Computed values

tetragonal Nb2Pt3Co3 (P-4m2); PBEsol; density of states N(E) averaged over approximately E_F ± 0.2 eV: 0.558 states/eV per atom; degree of spin polarisation around E_F: -42.21 %; maximum site-projected spin moment: 0.507 Bohr magnetons
tetragonal Ba2AuGaO4 (P4/mmm); PBE; density ρ: 7.245 g/cm^3; average nearest-neighbor distance: 2.317 angstrom; lattice parameter a: 4.287 angstrom; cell length c: 7.551 angstrom; mean distance between the barium site and the 8 closest atoms: 2.856 angstrom
Sr2CaMoO6 (Fm-3m), at 4.5 GPa; PBEsol; V/N: 13.4 Å^3/atom [experiment: Sr2CaMoO6 (P21/c) at ambient pressure: volume = 13.79 Å³/atom (diffraction)]
cubic Ti3Ru5 (Im-3m); PBEsol; E_form: -0.39 eV per atom
trigonal TaNbP2 (P3m1); PBEsol; V/N: 18.8 Å^3/atom
baddeleyite-type HfO2, (001)-plane biaxial strain: +1%; PBE; calculated electronic band gap: 3.98 eV [experiment: unstrained HfO2 (monoclinic, P21/c): band gap = 5.7 eV]
cubic Mo4GaSe8 (F-43m), (110)-plane biaxial strain: +2.4%; PBEsol; density ρ: 6.769 g/cm^3; average nearest-neighbor distance: 2.448 angstrom; shortest bond length from Mo to its first coordination sphere: 2.449 angstrom; d_max from Mo to its first coordination shell: 2.966 angstrom; perpendicular strain ε_⊥ along the (110) normal: -1.983 %
CrMoN2 (P4/mmm); MACE-MPA-0 (machine-learned potential) (remark: without LO-TO splitting); highest phonon wavenumber at q = 0 (without LO–TO splitting): 348 cm^-1
trigonal VZr3SSe7 (P3m1), lattice fixed to that of HfZr3SSe7; LDA; density of states N(E) averaged over approximately E_F ± 0.4 eV: 0.365 states/eV per atom; degree of spin polarisation around E_F: 53.16 %; maximum site-projected spin moment: 1.254 Bohr magnetons
orthorhombic CdHg3S3Se (Amm2); LDA; isotropic shear modulus μ (Hill approximation): 16.11 GPa; E_VRH: 44.51 GPa; Poisson's ratio (Hill): 0.381; polycrystalline longitudinal sound velocity: 3.404 km/s; S-wave velocity of the polycrystalline material: 1.490 km/s; elastic Debye temperature θ_D: 170.3 K
tetragonal GeSb2Se2Te2 (I-4m2); PET-OMAD-S (machine-learned potential) (remark: without LO-TO splitting); highest phonon wavenumber at q = 0 (without LO–TO splitting): 134 cm^-1
Hf2TiS6, two-dimensional crystal, biaxial in-plane strain ε = +1.5%; rev-vdW-DF2; IP: 6.39 eV
trigonal HfSi7C4Ge4 (P3m1); LAK (remark: doubtful: it includes the strain energy of another functional's geometry); E_form: 0.31 eV per atom
orthorhombic MgIn3 (Cmmm); revTPSS (remark: doubtful: it includes the strain energy of another functional's geometry); E_form: -0.06 eV per atom
tetragonal Fe2Pt3Pd3 (P-4m2); EAM (force field); lowest zone-centre optic mode frequency (negative when imaginary): 88.25 cm^-1
tetragonal CsN3 (P4/mmm); LDA; V/N: 20.6 Å^3/atom
trigonal PbSi3C4 (P3m1); GFN1-xTB (tight binding); harmonic mean of the directional hole effective masses: 1.464 m0; isotropic shear modulus μ (Hill approximation): 108.2 GPa; E_VRH: 269.1 GPa; C11: 337.3 GPa; C12: 108.9 GPa
hexagonal Ta2NbN3 (P-6), (0001)-plane biaxial strain: +0.5%; PBEsol; lattice parameter a: 5.213 angstrom; cell length c: 2.890 angstrom; density ρ: 12.13 g/cm^3; average nearest-neighbor distance: 2.080 angstrom; shortest bond length from Ta to its first coordination sphere: 2.040 angstrom; d_max from Ta to its first coordination shell: 2.154 angstrom
triclinic SnGe2Te3 (P1), P1 ordering, 50% unlike pairs; PBEsol; V/N: 27.6 Å^3/atom
monoclinic Y2ScInN4 (P2/m); revPBE (remark: doubtful: it includes the strain energy of another functional's geometry); E_form: -1.06 eV per atom
orthorhombic Hf3ZrO8 (Pmm2); PBEsol; calculated smallest direct gap: 4.457 eV
tetragonal HfZrO4 (P-4m2); r2SCAN; V/N: 11.2 Å^3/atom
rhombohedral In2AsSb (R3m), under uniaxial strain of +2% in the [1-100] direction; PBE; V/N: 33.6 Å^3/atom
hexagonal CaCd2 (P6/mmm); LDA; density of states N(E) averaged over approximately E_F ± 0.4 eV: 0.544 states/eV per atom
trigonal YMn2Sb2 (P-3m1); PET-OMat-S (machine-learned potential); isotropic shear modulus μ (Hill approximation): 8.20 GPa; E_VRH: 23.28 GPa; C11: 82.22 GPa; C12: 35.33 GPa; C13: 32.56 GPa; C33: 73.69 GPa
rhombohedral TaMnB4 (R3m), (0001)-plane biaxial strain: -2%; PBEsol; perpendicular strain ε_⊥ along the (0001) normal: 1.082 %
monoclinic IrPtSi2 (P21/m); PET-MAD-S 1.6 (machine-learned potential); V/N: 14.7 Å^3/atom
MnO2 (Pnnm), +2% uniaxial strain along [001]; PBEsol; density of states N(E) averaged over approximately E_F ± 0.2 eV: 0.207 states/eV per atom; maximum site-projected spin moment: 2.465 Bohr magnetons; strain energy: 3.727 meV per atom; σ (uniaxial, tension positive): 7.134 GPa [experiment: unstrained MnO2 (P42/mnm): ordered moment = 2.34 μB (for Mn)]
hexagonal MnZnO2 (P-6m2); PBEsol (remark: not the ground state); net spin moment: 1.23 μB per atom
tetragonal Sr2HfZrO6 (P4/mmm); PBEsol; density ρ: 6.447 g/cm^3; average nearest-neighbor distance: 2.223 angstrom; lattice parameter a: 5.819 angstrom; cell length c: 4.114 angstrom; mean distance between the strontium site and the 12 closest atoms: 2.910 angstrom
orthorhombic Bi (Pmma), relaxed from Pmma; PBE; avg. Fermi velocity v_F: 15.11 10⁵ m/s
hexagonal CdS, (0001)-plane biaxial strain: -0.8%; HSE06@PBE; calculated electronic band gap: 1.98 eV [experiment: unstrained CdS (hexagonal (wurtzite), P63mc): band gap = 2.44 eV (powder, UV-Vis diffuse reflectance)]